Computed values

r²SCAN run on Cu2ZnCdV2O8 [No. 12], +1.5% biaxial strain parallel to (001) finished: calculated Eg = 1.23 eV
HSE06 run on VTe4 [No. 124], same cell size and shape as TaTe4 finished: calculated Eg = 0.00 eV
PET-OMat-S+D3(BJ) (machine-learned potential) run on wurtzite AlAs finished: lattice thermal conductivity (κxx + κyy + κzz)/3 at room temperature = 64.22 W/(m K), κL perpendicular to c at room temperature = 63.58 W/(m K), phonon thermal conductivity along the c-axis at room temperature = 65.52 W/(m K), average κL at room temperature (isotopically pure) = 64.22 W/(m K); vs observed: AlAs (F-43m): thermal conductivity 91 W/(m K) (300 K, handbook value); AlAs (zincblende, F-43m): thermal conductivity 0.91 W/(cm K), or 91 W/(m K) (300 K)
r2SCAN+SOC run on NbRuMo2 [No. 44] finished: D(E) averaged from about 0.2 eV below to about 0.2 eV above EF = 0.892 states/eV per atom, Fermi-surface average of vF = 4.056 10⁵ m/s
PBEsol run on Y2NbVO8 [No. 119] finished: polycrystalline shear wave velocity = 3.198 km s⁻¹, θD from the mean sound velocity = 446.7 K
r2SCAN+rVV10 run on Nb4Pt [No. 69] finished: mean atomic volume = 17.2 Å³ per atom
rSCAN run on CsZnAs [No. 129] finished: mean atomic volume = 28.7 Å³ per atom
r²SCAN run on V5Co [No. 123] finished: mean atomic volume = 12.6 Å³ per atom
r²SCAN run on Ca2Rh3In [R-3m] finished: formation enthalpy = -0.52 eV per atom
rev-vdW-DF2 run on Ta2MoN3 [R32], -1% uniaxial strain along [0001] finished: D(E) averaged from about 0.2 eV below to about 0.2 eV above EF = 0.386 states/eV per atom, strain energy Es = 2.236 meV atom⁻¹, uniaxial stress (tension positive) = -6.792 GPa
PBEsol run on Al3As2N [No. 36] finished: mean atomic volume = 17.6 Å³ per atom
WC run on MgAlB4 [No. 71] finished: D(E) averaged from about 0.2 eV below to about 0.2 eV above EF = 0.132 states/eV per atom